compound & symmetry & system & theory & remark & result & observed \\
\hline
Mg$_3$Se$_2$Te & P3m1 & ε$_{biax}$ = +0.75% in the (0001) plane & WC & - & calculated band gap 1.7 eV & - \\
PbGe$_9$ & Imm2 & - & PET-OMat-S (machine-learned potential) & without LO-TO splitting & highest zone-center phonon 266 cm⁻¹ & - \\
ordered Sn$_{0.125}$Ge$_{0.875}$ & Pmm2 & - & DFT (PBE) & - & lattice constant a 4.151 Å; lattice constant b 8.317 Å; lattice constant c 5.873 Å; density 5.136 g/cm³; mean distance to the nearest neighbour 2.517 Å & - \\
TaSi$_4$C$_5$ & P3m1 & biaxially strained by +1.5% in the (0001) plane, cell otherwise fixed & rev-vdW-DF2 & - & density of states within about 0.2 eV of the Fermi level 0.259 states/eV per atom & - \\
InAl$_3$C$_3$ & P$\bar{6}$m2 & - & MACE-MPA-0 (machine-learned potential) & - & volume 14 Å³ per atom & - \\
2H-WSe$_2$ & - & - & DFT-LDA & - & volume 19 Å³ per atom & volume = 20.26 Å³/atom (diffraction) \\
RbCa$_2$V$_3$O$_{10}$ & P4/mmm & - & r2SCAN meta-GGA & - & largest spin moment on one atom 0.000 μB & - \\
Sn$_4$S$_2$SeTe & Pm & ε$_{biax}$ = +0.5% in the (100) plane & PBE0@PBE & - & calculated band gap 1.5 eV & - \\
GaB$_3$N$_4$ & Imm2 & at p = 3 GPa & r2SCAN+D3(BJ) & - & lattice constant a 2.635 Å; lattice constant b 12.49 Å; lattice constant c 4.729 Å; density 3.376 g/cm³; mean distance to the nearest neighbour 1.497 Å; mean distance from the Ga site to its 3 nearest neighbours 1.699 Å & - \\
Nb$_3$V$_3$As$_2$ & R32 & +0.8% [11$\bar{2}$0] uniaxial strain & DFT (PBE) & - & volume 15 Å³ per atom & - \\
VZrCN & P4/mmm & - & WC & doubtful & calculated band gap 0.0 eV & - \\
ordered Sc$_{0.6}$In$_{0.4}$N & R$\bar{3}$m & ε$_{biax}$ = -1.2% in the (0001) plane & DFT (PBEsol) & - & hole mass (harmonic mean over directions) 0.402 m_e; energy relative to the unstrained cell 5.104 meV/atom; mean in-plane stress, positive in tension -5.672 GPa & - \\
Sc3YIn2Al3N9 & P31m & - & DFT (PBEsol) & - & calculated band gap 1.5 eV & - \\
GaAl$_3$P$_2$As$_2$ & Pm & +1.6% [001] uniaxial strain & DFT (PBEsol) & - & lattice constant a 6.826 Å; lattice constant b 3.919 Å; lattice constant c 6.929 Å; density 3.458 g/cm³; mean distance to the nearest neighbour 2.399 Å; shortest distance from P to its first shell of neighbours 2.383 Å & - \\
monoclinic CdPbI4 & No. 10 & - & rev-vdW-DF2 & - & formation energy -0.9 eV per atom & - \\
LuSbO$_3$ & R$\bar{3}$ & - & MS2 & doubtful & hole mass (harmonic mean over directions) 3.157 m_e & - \\
Rb$_4$HfSe$_4$ & P$\bar{4}$3m & - & DFT (PBEsol) & - & bulk modulus 16 GPa & - \\
HfCrN$_2$ & P$\bar{3}$m1 & - & DFT (PBE) & - & volume 11 Å³ per atom & - \\
W$_3$MoGe$_2$Si$_6$ & C2/m & - & SevenNet-l3i5 (machine-learned potential) & - & formation energy -0.3 eV per atom & - \\
Ti$_3$GeO$_8$ & Cm & ε$_{biax}$ = +3% in the (100) plane & DFT-LDA & - & calculated band gap 2.2 eV & - \\
ordered Si$_{1.5}$Ge$_{1.5}$N$_4$ & C2 & - & DFT (PBE) & - & calculated band gap 2.6 eV & - \\
Rh & Fm$\bar{3}$m & - & r2SCAN meta-GGA & - & density of states within about 0.2 eV of the Fermi level 1.263 states/eV per atom; mean Fermi velocity 6.302 10⁵ m/s & - \\
ordered AgCl$_{0.8}$Br$_{0.2}$ & C2/m & ε$_{biax}$ = -1.5% in the (001) plane & DFT (PBEsol) & - & energy relative to the unstrained cell 1.248 meV/atom; mean in-plane stress, positive in tension -0.604 GPa & - \\
ordered AlAs$_{0.5}$Sb$_{0.5}$ & P$\bar{4}$m2 & - & LAK & - & calculated smallest direct gap 1.319 eV & - \\
Li$_4$Nb$_3$Mn$_3$Te$_2$O$_{16}$ & Cm & -1.2% [010] uniaxial strain & r2SCAN meta-GGA & not the ground state & lattice constant a 11.01 Å; lattice constant b 5.955 Å; lattice constant c 10.49 Å; density 4.748 g/cm³; mean distance to the nearest neighbour 1.936 Å; shortest distance from Mn to its first shell of neighbours 2.060 Å & - \\
SiS$_2$ & P6$_2$22 & - & r2SCAN meta-GGA & - & density 1.941 g/cm³; mean distance to the nearest neighbour 2.136 Å; lattice constant a 6.284 Å; lattice constant c 6.918 Å; mean distance from the S site to its 2 nearest neighbours 2.136 Å & SiS2 (orthorhombic, Ibam): density = 2.04 g/cm³ \\
Li3Fe3PtO8 & R-3m & - & PET-OMat-S (machine-learned potential) & not the ground state & bulk modulus 101 GPa & - \\
Fe2PdNiB2 & Cm & - & DFT (PBEsol) & - & calculated band gap 0.0 eV & - \\
NiCl$_2$ & R$\bar{3}$m & lattice fixed to that of NiBr$_2$ & vdW-DF-C09 & - & lowest optical phonon at the zone centre (negative if imaginary) 170.9 cm⁻¹ & - \\
AgNiGaF$_6$ & P$\bar{3}$1c & - & PBE+U & - & volume 13 Å³ per atom & - \\
2H-TaS$_2$ & - & - & DFT-LDA & - & formation energy -1.3 eV per atom & formation enthalpy = -1.223 eV/atom (powder, Kubaschewski's thermochemical tables) \\
ordered Sn$_{0.5}$Ge$_{0.5}$Te & P4/mmm & - & DFT (PBE) & - & formation energy -0.2 eV per atom & - \\